Compound	Symmetry	System	expt.	Method	Remark	Result
rhombohedral lanthanum aluminum oxide	-	-1.2% [11̄00] uniaxial strain	-	PET-OMat-S (machine-learned potential)	-	strain energy 0.429 meV/atom; applied uniaxial stress (σ > 0 for tension) -2.368 GPa
ZrTiCo2Cu2In2	P-4m2	-1.6% biaxial strain in the (110) plane	-	r²SCAN+SOC	-	volume per atom 14.8 Å³ per atom
Ga₂Si₂S₃O₃	#1	-	-	r2SCAN	-	formation enthalpy -1.38 eV per atom
TlPN₂	#227	-	-	GAM	without LO-TO splitting	highest optical phonon frequency at Γ 1228 cm-1
bismuth triselenide	#114	-	Bi2Se3 (R-3m): volume = 28.38 Å³/atom (diffraction)	PBEsol	-	volume per atom 31.0 Å³ per atom
CuCNSe	#186	-	-	r2SCAN	-	computed minimum vertical band gap 2.165 eV
CsHg₂GaSe₄	#23	-	-	r²SCAN+D3(BJ)-ATM	-	volume per atom 32.0 Å³ per atom
TaAlCu₄	#216	-	-	HISS	without LO-TO splitting	highest optical phonon frequency at Γ 364 cm-1